First-principles data

Within HSE06 hybrid DFT, monoclinic AgLiO4ThTl2 (space group Cm, no. 8) is found to have a calculated band gap of 2.98 eV.

Within DD-RSH-CAM+SOC, BiS2 (space group P21) is found to have a calculated band gap of 0.99 eV. In experiments on BiS2 (monoclinic high-pressure phase, C2/m), the band gap is 1.1 eV (powder, UV-Vis-NIR spectroscopy).